Computed values

With HSE06, we obtain for SnPt3 [Fm-3m] an energy of formation of -0.40 eV/atom. When SnPt3 (phase not stated) is measured, the formation enthalpy is -200 kJ/mol.

Calculations on SnCuCo2 [Fm-3m] with LDA yield a density of states within about 0.2 eV of the Fermi level of 0.785 states/eV per atom and a mean Fermi velocity of 2.650 10⁵ m/s.

Calculations on Zn2Pb6TeSSe6 [I4mm] with PBEsol yield an energy of formation of -0.39 eV/atom.

Calculations on GaCo5C2 [Immm] ((001) in-plane biaxial strain of +1%) with PBEsol yield a volume of 9.4 Å³/atom.

With r2SCAN+rVV10, we obtain for Cl [Pbca] (remark: doubtful: it relaxed to a cell whose proportions differ from the given one's by over 8%) a volume of 26.5 Å³/atom. Experiment gives Cl (Cmce) a volume of 27.53 Å³/atom (22 K, diffraction).

Calculations on Mo2TiHfSi4 [Pmm2] with PET-OMat-S (machine-learned potential) (remark: without LO-TO splitting) yield a top optical phonon of 409 cm-1.

With r2SCAN, we obtain for Ta2HgO6 [P4_2/mnm] ((001) in-plane biaxial strain of +3%) an energy relative to the unstrained cell of 17.36 meV/atom and a mean in-plane stress, positive in tension of 7.426 GPa.

Calculations on Ni11Hf9 [I4/m] (under 4 GPa pressure) with r2SCAN yield a volume of 15.0 Å³/atom.

With r2SCAN+D3(BJ), we obtain for PtSSe [P3m1] (+1% strain along the [11-20] axis, no transverse cell relaxation) a mean distance to the nearest neighbour of 2.445 Å, a shortest distance from S to its first shell of neighbours of 2.407 Å and a longest distance from S to its first shell of neighbours of 2.426 Å.

Calculations on Ta2NiO6 [Cmmm] with r2SCAN (remark: not the ground state; doubtful) yield a mean electron mass of 0.87 m_e.

With LDA, we obtain for rhombohedral NbKO3 ((11-20) in-plane biaxial strain of -1.5%) a mean electron mass of 0.41 m_e.

With r2SCAN, we obtain for CoTa [Pmma] a volume of 13.9 Å³/atom.

Calculations on CdPt2Sc [P4/mmm] with PBEsol yield a volume of 17.0 Å³/atom.

Calculations on MgHg2Be2Te5 [R3m] (at 4 GPa) with M06-HF yield a computed band gap of 6.47 eV.

With optB88-vdW+U, we obtain for Bi3AgO6 [P2/m] (with the lattice vectors of CuBi3O6) (remark: doubtful) a mean electron mass of 1.24 m_e.

Calculations on TaCo3Si5 [Imm2] with MACE-MPA-0 (machine-learned potential) yield a lowest optical phonon at the zone centre (negative if imaginary) of 126.8 cm⁻¹.

Calculations on Ag3TeSe3Br [R3m] with r2SCAN yield a volume of 28.6 Å³/atom.

Calculations on Ga3AlSi4O14 [P1] with r2SCAN (remark: doubtful: it includes the strain energy of another functional's geometry) yield an energy of formation of -2.75 eV/atom.

Calculations on Mo2W2P5As3 [Cm] (under 6 GPa pressure) with PBEsol yield a volume of 14.8 Å³/atom.

Calculations on MgLa3S [Pmmm] with HISS yield a density of states within about 0.2 eV of the Fermi level of 0.689 states/eV per atom, a shear modulus (Hill average) of 15.01 GPa, a Young's modulus (Hill average) of 39.30 GPa, a Poisson's ratio (Hill average) of 0.309, a longitudinal speed of sound in a polycrystal of 3.418 km/s and a transverse speed of sound in a polycrystal of 1.798 km/s.

With r2SCAN, we obtain for ZrHf3Sb2As2 [P-3m1] (P-3m1 site ordering, fraction of unlike pairs = 20%) a density of states within about 0.4 eV of the Fermi level of 0.272 states/eV per atom and an energy relative to the P3m1 order of 0.031 meV/atom.

With HSE06, we obtain for zircon (ZrSiO4) a volume of 10.9 Å³/atom. Measurements on ZrSiO4 (I41/amd) find a volume of 10.93 Å³/atom (diffraction).

Calculations on Ge7Si [P-4m2] (-2.4% (001) biaxial strain, out-of-plane dimension fixed) with GW (G0W0@PBE) yield a computed band gap of 0.71 eV.

Calculations on TiReS3Se [R3m] with BEEF-vdW yield an energy of formation of -0.72 eV/atom.